{"compound": "Bi2InSbTe6", "system": "isolated sheet", "method": "r2SCAN meta-GGA", "remark": "doubtful", "ionization energy [eV]": 5.2}
{"compound": "alpha-Co(0001) surface", "space_group": "P63/mmc, #194", "system": "thickness t = 4.0 Å", "method": "EAM (force field)", "surface energy per unit area [J m-2]": 3.1, "experimental value": "Co (β (HCP), P63/mmc): mean surface energy = 2.1 J/m²"}
{"compound": "SnSi3", "space_group": "C2/m", "system": "(110) surface, 7.7 Å film, hydrogen-capped", "method": "r2SCAN meta-GGA", "surface energy referenced to the bulk and molecular H2 [J m-2]": 0.264}
{"compound": "KLiAu2S2", "space_group": "Amm2, #38", "method": "HSE06@PBE", "remark": "doubtful: the cell's symmetry or starting geometry may have kept it from a lower structure", "calculated band-gap energy [eV]": 2.7}
{"compound": "CoPd(0 0 1) surface", "space_group": "Fd-3m, #227", "system": "thickness t = 5.6 Å", "method": "DFT (PBE)", "surface energy per unit area [J m-2]": 1.7}
{"compound": "Ga2AlP3", "space_group": "Imm2, #44", "system": "S_P (next to 1 Al and 3 Ga), x_S = 6.67%", "method": "r2SCAN meta-GGA", "calculated largest spacing between adjacent energy levels near the Fermi level [eV]": 1.899, "calculated occupied-unoccupied gap [eV]": 0.000}
{"compound": "tetragonal BaFe2As2", "space_group": "I4/mmm, #139", "system": "V_Ba^0, 25-atom simulation cell, with respect to the elemental phases", "method": "SevenNet-0 (machine-learned potential)", "ΔE_f [eV]": 2.6}
{"compound": "TaMoSe4", "space_group": "P-6m2, #187", "system": "In_Mo, site fraction 1/4", "method": "rev-vdW-DF2", "remark": "doubtful", "mean density of states in a window of roughly ±0.4 eV centred on E_F [states/eV per atom]": 0.662}
{"compound": "PdNiGeSi", "space_group": "P21", "method": "r2SCAN meta-GGA", "atomic volume [Å³/atom]": 14}
{"compound": "Ag", "system": "(0001) slab, ≈14 Å thick, Ag → Fe substitution at the outermost Ag sites", "method": "DFT (PBE)", "mean nearest-neighbor separation [Å]": 2.816, "vertical distance between the top and bottom atoms [Å]": 11.54, "nearest-neighbour separation between a substitutional atom and the host film [Å]": 2.758}
{"compound": "TlInS2-III(11-20) surface", "system": "thickness t = 5.7 Å", "method": "DFT (PBEsol)", "surface energy per unit area [J m-2]": 0.5}
{"compound": "quartz (SiO2)", "space_group": "P3121, #152", "system": "(0001) face, thickness t = 5.5 Å", "method": "HSE06@PBE", "calculated min. direct gap [eV]": 5.392, "experimental value": "bulk SiO2 (P42/mnm): optical gap = 8.75 eV (single crystal, 290 K, optical absorption threshold)"}
{"compound": "HfVH4", "space_group": "R-3m", "system": "neutral Hf-on-V antisite, 24-atom cell", "method": "DFT-LDA", "mean density of states in a window of roughly ±0.4 eV centred on E_F [states/eV per atom]": 0.465, "net magnetic moment of the simulation cell (spin only) [μB]": 0.001, "maximum local spin moment [μB]": 0.000}
{"compound": "2H-ScCuO2(11-20) surface", "system": "thickness t = 6.4 Å", "method": "HSEsol", "EA [eV]": 1.5}
{"compound": "t-HfO2(1 0 0) surface", "system": "thickness t = 7.1 Å", "method": "DFT (PBE)", "remark": "doubtful: it includes the strain energy of another functional's geometry", "surface energy per unit area [J m-2]": 0.9}
{"compound": "BaCaTi2O6", "space_group": "Amm2, #38", "system": "V_Ti^0, 30-atom supercell", "method": "r2SCAN meta-GGA", "calculated largest spacing between adjacent energy levels near the Fermi level [eV]": 2.015, "calculated occupied-unoccupied gap [eV]": 2.015}
{"compound": "Pb3S2Se", "space_group": "I4/mmm, #139", "system": "P_S, site fraction 1/10", "method": "r²SCAN+rVV10+SOC", "remark": "doubtful: it includes the strain energy of another functional's geometry", "substitution energy E_sub [eV]": 2.0}
{"compound": "Pb2SSe", "space_group": "P2/m, #10", "method": "DFT (PBEsol)", "lattice parameter a [Å]": 7.349, "length of lattice vector b [Å]": 4.244, "c-axis length [Å]": 10.40, "theoretical density [g/cm3]": 8.072, "mean nearest-neighbor separation [Å]": 2.981, "cell angle beta (conventional cell) [deg]": 90.00}
{"compound": "PtFe3", "system": "(111) slab, ≈8 Å thick, Pt → Au substitution at the outermost Pt sites", "method": "DFT (PBEsol)", "mean nearest-neighbor separation [Å]": 2.548, "vertical distance between the top and bottom atoms [Å]": 6.625, "nearest-neighbour separation between a substitutional atom and the host film [Å]": 2.605}
{"compound": "Al2NP(11-20) surface", "space_group": "P3m1, #156", "system": "thickness t = 3.5 Å", "method": "LAK", "ionization energy [eV]": 6.0}
{"compound": "AgCuAl2(0 1 0) surface", "space_group": "Cm, #8", "system": "thickness t = 7.4 Å", "method": "PET-OMAD-S (machine-learned potential)", "surface energy per unit area [J m-2]": 1.2}
{"compound": "Hf3Zr3Si2O16", "space_group": "F222, #22", "method": "LAK", "remark": "doubtful: it includes the strain energy of another functional's geometry", "formation energy from the elements [eV/atom]": -3.6}
{"compound": "HfSi2N4", "space_group": "Pm", "method": "GFN1-xTB (tight binding)", "atomic volume [Å³/atom]": 13}
{"compound": "WMoS3Se", "space_group": "Pm, #6", "system": "isolated sheet, 1L", "method": "DFT-LDA", "remark": "doubtful", "EA [eV]": 4.5}